DFT-PBE gives Ta$_{3}$Nb$_{2}$VN$_{6}$ (space group #143) a computed band gap of 0.00 eV.
DFT-PBEsol gives body-centered cubic Ta (+1.5% biaxial strain in the (110) plane) a volume of 17.9 Å³ per atom. In experiments on unstrained Ta (Im-3m), the volume is 18.06 Å³/atom (diffraction).
DFT-PBEsol gives WRuIrCo (space group #47) (+1.5% uniaxial strain along [100]) a density of states within about 0.2 eV of the Fermi level of 0.536 states/eV per atom, a mean Fermi velocity of 4.654 10⁵ m/s, an energy relative to the unstrained cell of 3.294 meV/atom and a uniaxial stress, positive in tension of 5.342 GPa.
DFT-PBEsol predicts that B1 CsCl (+2% uniaxial strain along [110]) has a volume of 41.1 Å³ per atom. Experiment gives unstrained CsCl (Fm-3m) a volume of 43.24 Å³/atom (diffraction).
DFT-PBEsol predicts that Sc$_{3}$In$_{2}$N$_{5}$ (space group #12) (remark: doubtful: the differences between the cells may be largely numerical noise or rounding) has a hole mass (harmonic mean over directions) of 0.498 m_e.
PW91+U predicts that Sr2GaMnO5F (space group Pmmm) (remark: not the ground state; doubtful) has a density of states within about 0.2 eV of the Fermi level of 0.107 states/eV per atom and a spin polarisation near the Fermi level of 18.91 %.
DFT-PBE gives rock-salt LaP (space group Fm-3m) (-2.4% biaxial strain in the (001) plane) a volume of 26.6 Å³ per atom. In the lab, unstrained LaP (Fm-3m) shows a volume of 27.18 Å³/atom (diffraction).
DFT-PBEsol predicts that normal spinel Mg$_{2}$TiO$_{4}$ (on the lattice of Fe2TiO4) has a bulk modulus of 156 GPa. In the lab, Mg2TiO4 (cubic inverse spinel, Fd-3m) shows a bulk modulus of 166 GPa (powder, 300 K, high-pressure XRD).